NH4W(N2H5)S4 (Pnma): theory against experiment

Volume. Calculations give 12.46 Å³/atom with r2SCAN+rVV10. In the lab it is 12.89 Å³/atom (298 K, diffraction).